DFT results

PBEsol gives c-boron arsenide (window: 700 1400) a Raman scattering efficiency of the strongest peak in the 700–1400 cm⁻¹ range of 0.0 10⁻⁹ per cm and steradian, a total Raman efficiency S_tot in the 700–1400 cm⁻¹ window without LO lines of 0.0 10⁻⁹ per cm and steradian and a highest Γ-point phonon frequency without LO–TO splitting of 691 1/cm. Experiment gives it a highest zone-centre phonon of 698 cm⁻¹ (zinc blende, single crystal, 294 K, Raman spectroscopy).